First-principles data

BaZnF4 (space group Cmc21) by DFT (r2SCAN) => cell parameter a 4.212 Å, cell length b 14.500 Å, unit-cell edge length c 5.822 Å [experiment: a = 4.191, b = 14.513, c = 5.835 Å (10 K, synchrotron powder diffraction, on the paper's own axes)]
hexagonal IrSi3 (space group P6_3mc) by vdW-DF3-opt2 => cell parameter a 4.773 Å, unit-cell edge length c 6.359 Å [experiment: a = 4.35, c = 6.63 Å (hexagonal)]
orthorhombic IrSe2 (space group Pnma) by BLYP => cell parameter a 21.772 Å, cell length b 3.863 Å, unit-cell edge length c 6.157 Å [experiment: a = 20.94, b = 3.74, c = 5.93 Å (diffraction, on the paper's own axes)]
hexagonal TaB2 by SCAN => cell parameter a 3.071 Å, unit-cell edge length c 3.316 Å [experiment: a = 3.078 Å (hexagonal)]
tetragonal CaC2 (space group I4/mmm) by r2SCAN0 => cell parameter a 3.869 Å, unit-cell edge length c 6.388 Å [experiment: a = 3.87, c = 6.37 Å (C11 tetragonal)]
tetragonal USi2 by optB86b-vdW => cell parameter a 3.890 Å, unit-cell edge length c 14.172 Å [experiment: a = 3.922, c = 14.154 Å (diffraction)]
orthorhombic Pb4V2O4(Se2O5)(SeO3)4 (space group Fdd2) by AM05 => cell parameter a 12.177 Å, cell length b 25.802 Å, unit-cell edge length c 13.479 Å [experiment: a = 12.215, b = 25.029, c = 13.015 Å (296 K, diffraction, on the paper's own axes)]
triclinic Na2Be4(B2O5)(BO3)2 (space group P1) by rVV10 => cell parameter a 8.923 Å, cell length b 12.774 Å, unit-cell edge length c 15.365 Å, unit cell angle ∠(b, c) 89.97 deg, lattice parameter β 89.98 deg, lattice angle γ 69.45 deg
chalcopyrite CdSnAs2 by MS2 => cell parameter a 6.132 Å, unit-cell edge length c 12.058 Å [experiment: a = 6.09, c = 11.94 Å]
cubic double perovskite Ba2MgWO6 by revPBE => cell parameter a 8.238 Å [experiment: a = 8.099 Å (powder X-ray diffraction)]
hexagonal Lu5Ge3 (space group P6_3/mcm) by DFT (r2SCAN) => cell parameter a 8.279 Å, unit-cell edge length c 6.233 Å [experiment: a = 8.24, c = 6.17 Å (hexagonal)]
Ruddlesden–Popper Sr3Ti2O7 (space group I4/mmm) by hybrid DFT (HSE06) => cell parameter a 3.893 Å, unit-cell edge length c 20.284 Å [experiment: a = 3.899, c = 20.308 Å (Ruddlesden-Popper n=2)]